First-principles data

DFT (r2SCAN) gives CaV(BO$_3$)$_2$ (P$\bar{1}$) a K$_0$ of 133 GPa.

hybrid DFT (HSE06) predicts that HgPt$_2$I$_6$ (P$\bar{1}$) has a theoretical band gap of 1.63 eV.

DFT (r2SCAN) gives Hf$_3$Rh$_4$Ge$_4$ (Immm) a density ρ of 11.50 g/cm³, a cohesive energy E$_c$ of 5.94 eV atom⁻¹ and a N(E$_F$) of 0.457 per eV per atom.

r²SCAN, harmonic gives GaTaO4 (Pc) a min. optical phonon freq. at Γ (DFT-r2SCAN, neg. if imag.) of 124 cm-1, a r2SCAN maximum zone-center phonon frequency without the nonanalytic correction of 843 cm-1, a r2SCAN frequency of the softest cell-doubling mode (imaginary shown as negative) of 74 cm-1, a softest unstable phonon frequency calculated with the r2SCAN functional (negative, or 0 if there is none) of 0 cm-1, a maximum phonon frequency (r2SCAN) of 844 cm-1 and a ⟨ω$_{ph}$⟩ (r2SCAN) of 399 cm-1.

DFT (r2SCAN) gives ordered Cs$_{0.5}$K$_{0.5}$PdF$_3$ (Fm$\bar{3}$m) a magnetic moment per atom of 0.00 μB per atom.

DFT (r2SCAN) gives CaCdPb (P$\bar{6}$2m) a magnetic moment per atom of 0.00 μB per atom.

hybrid DFT (HSE06) gives BaCuScS$_3$ (Cmcm) a theoretical band gap of 1.76 eV. In experiments on it, the band gap is 2.06 eV (powder, diffuse reflection spectroscopy).

DFT (r2SCAN) predicts that Mg$_3$TiCu$_2$ (P4/nmm) has a magnetic moment per atom of 0.00 μB per atom.

r²SCAN+rVV10 predicts that Cs$_3$Mo$_2$Br$_9$ (R3m) has a V/N of 33.3 A^3/atom. When Cs3Mo2Br9 (P63/mmc) is measured, the volume is 33.06 Å³/atom (diffraction).

r²SCAN+rVV10 gives YNiO3 (Pnma) a theoretical direct gap E$_g$^dir of 0.38 eV.

DFT (r2SCAN) predicts that Mg$_3$O(CN$_2$)$_2$ (P$\bar{3}$m1) has a theoretical direct gap E$_g$^dir of 4.76 eV.

DFT (r2SCAN) predicts that Rh2Au6Ga3 (Immm) (no spin) has a shear modulus of 38 GPa and a tensile modulus of 105 GPa.